Within rVV10, triclinic C9H8BrNO [P-1] (P = 8 GPa) (remark: without LO-TO splitting) is found to have a highest Γ-point phonon frequency of 3196 cm-1.
orthorhombic C13H9NSe [P2_12_12_1] (P = 4 GPa) was studied in MACE-MPA-0+D3(BJ) (machine-learned potential) (remark: without LO-TO splitting), where its highest Γ-point phonon frequency equals 3211 cm-1.
Within HSE06 hybrid DFT, tetragonal MgCuP [P4/nmm] (remark: without LO-TO splitting) is found to have a highest Γ-point phonon frequency of 343 cm-1.
Sr2GaP2O8F2 [P21/c] (+0.75% biaxial strain in the (001) plane) was studied in r2SCAN meta-GGA (remark: without LO-TO splitting), where its highest Γ-point phonon frequency equals 1063 cm-1.
Within r2SCAN meta-GGA, tetragonal La2Pt5Si2 [P4/mmm] (remark: without LO-TO splitting) is found to have a highest Γ-point phonon frequency of 349 cm-1.
Within PET-OMat-S (machine-learned potential), NiCo6Ge [P-6m2] (remark: without LO-TO splitting) is found to have a highest Γ-point phonon frequency of 278 cm-1.
Within PET-OMat-S (machine-learned potential), tetragonal PtPd2Tl [P4/mmm] (remark: without LO-TO splitting) is found to have a highest Γ-point phonon frequency of 168 cm-1.
Within PET-OMAD-S (machine-learned potential), Sr8InN4 [R-3m] (remark: without LO-TO splitting) is found to have a highest Γ-point phonon frequency of 380 cm-1.
rhombohedral YSiO [R-3m] was studied in SevenNet-0 (machine-learned potential) (remark: without LO-TO splitting), where its highest Γ-point phonon frequency equals 372 cm-1.
tetragonal Hg2SiTe4 [I-42m] was studied in vdW-DF2 (remark: without LO-TO splitting), where its highest Γ-point phonon frequency equals 312 cm-1.
Within LC-ωPBE, CdGa2S2Se2 [P1] (remark: without LO-TO splitting) is found to have a highest Γ-point phonon frequency of 384 cm-1.
tetragonal Pb3SeTe2 [I4/mmm] was studied in WC (remark: without LO-TO splitting), where its highest Γ-point phonon frequency equals 118 cm-1.
tetragonal HfPtS4 [I4_1md] was studied in PET-MAD-S 1.6 (machine-learned potential) (remark: without LO-TO splitting), where its highest Γ-point phonon frequency equals 429 cm-1.
trigonal Rh3Zn2Bi [P-3m1] was studied in DFT (PBEsol) (remark: without LO-TO splitting), where its highest Γ-point phonon frequency equals 203 cm-1.
monoclinic C6Cl4BrNO [P2_1] was studied in rVV10 (remark: without LO-TO splitting), where its highest Γ-point phonon frequency equals 1495 cm-1.
Within MACE-MPA-0 (machine-learned potential), Cu5Hg [Cmmm] (remark: without LO-TO splitting) is found to have a highest Γ-point phonon frequency of 199 cm-1.
Within PET-OMAD-S (machine-learned potential), rhombohedral Mg4ZnSe5 [R3m] (remark: without LO-TO splitting) is found to have a highest Γ-point phonon frequency of 323 cm-1.
cubic ZrRuCoGa [F-43m] was studied in PET-OMat-S (machine-learned potential) (remark: without LO-TO splitting), where its highest Γ-point phonon frequency equals 216 cm-1.
Sr2Ti2P2OF2 [I4/mmm] was studied in SevenNet-0 (machine-learned potential) (remark: without LO-TO splitting), where its highest Γ-point phonon frequency equals 438 cm-1.
tetragonal TaNbPd [P4/nmm] was studied in PET-OMat-S (machine-learned potential) (remark: without LO-TO splitting), where its highest Γ-point phonon frequency equals 234 cm-1.
Pb4GeSTe4 [I4mm] was studied in PET-OMat-S (machine-learned potential) (remark: without LO-TO splitting), where its highest Γ-point phonon frequency equals 272 cm-1.
Within optB88-vdW, trigonal RbInBiH [P3m1] (remark: without LO-TO splitting) is found to have a highest Γ-point phonon frequency of 1295 cm-1.
hexagonal SrFe2O6 [P6_3/mcm] was studied in MACE-MPA-0 (machine-learned potential) (remark: not the ground state; without LO-TO splitting), where its highest Γ-point phonon frequency equals 502 cm-1.
Ba2CaN2 [I4/mmm] was studied in DFT (PBEsol) (remark: without LO-TO splitting), where its highest Γ-point phonon frequency equals 405 cm-1.
Al8P2As4BiSb [I-42m] was studied in PET-OMat-S (machine-learned potential) (remark: without LO-TO splitting), where its highest Γ-point phonon frequency equals 402 cm-1.
monoclinic C4H3BrN2 [P2_1/c] (P = 3 GPa) was studied in PET-MAD-S 1.6+D3(BJ) (machine-learned potential) (remark: without LO-TO splitting), where its highest Γ-point phonon frequency equals 3200 cm-1.
Within DFT (PBEsol), trigonal Eu2MnH6 [P-3m1] (remark: without LO-TO splitting) is found to have a highest Γ-point phonon frequency of 1554 cm-1.
Ga2IBr [C2/m] was studied in PET-MAD-S 1.6+D3(BJ) (machine-learned potential) (remark: without LO-TO splitting), where its highest Γ-point phonon frequency equals 342 cm-1.
monoclinic RhAg2Cu2Al5 [Cm] was studied in PET-OMat-S (machine-learned potential) (remark: without LO-TO splitting), where its highest Γ-point phonon frequency equals 355 cm-1.
CsNa2P [R3m] was studied in SevenNet-0 (machine-learned potential) (remark: without LO-TO splitting), where its highest Γ-point phonon frequency equals 226 cm-1.
Within BEEF-vdW, UAu2 [P6/mmm] (remark: not the ground state; doubtful; without LO-TO splitting) is found to have a highest Γ-point phonon frequency of 125 cm-1.
Within HSE06+D3, orthorhombic CS2 [Cmce] (P = 2 GPa) (remark: without LO-TO splitting) is found to have a highest Γ-point phonon frequency of 1597 cm-1. When CS2 (Cmce) at ambient pressure is measured, the highest zone-centre phonon is 1530 cm⁻¹ (ATR infrared).